First-principles data

formula; space group; experimental value; functional; remark; calculated band gap [eV]
Bi2PbSr2Si3O12; P-1, no. 2; -; HSE06 hybrid DFT; -; 3.88
Ta3O7Br; Cmcm, no. 63; -; r2SCAN meta-GGA; -; 2.41
Tm3AlO6; Cmc21; -; HSE06 hybrid DFT; 4f levels left out; 6.01
Ge2SeS; Pmn2_1, no. 31; Ge2SeS (alloy, Pnma): band gap = 1.38 eV (polarised absorption and photoreflectance); HSE06 hybrid DFT; -; 1.51
Sn6CrGe6Te13; R3, no. 146; -; r2SCAN meta-GGA; -; 0.00
PbPt2Y2Sm3; P-42m, no. 111; -; r2SCAN meta-GGA; 4f levels left out; 0.00
Lu4Na2Si8PN17; P1, no. 1; -; r2SCAN meta-GGA; -; 2.89
SnCa3O; P6_3/mmc, no. 194; -; HSE06 hybrid DFT; -; 1.04
Ga3Li3As4O12; I-43d, no. 220; -; G0W0 with spin-orbit coupling; -; 6.86
SnIn12Si11Se36; P3m1, no. 156; -; HSE06+D3; -; 1.52
AlGaN2; Pmc2_1, no. 26; -; HSE06 hybrid DFT; -; 4.38
needle-like strontium hafnium selenide; Pnma, no. 62; -; HSE06 hybrid DFT; -; 1.78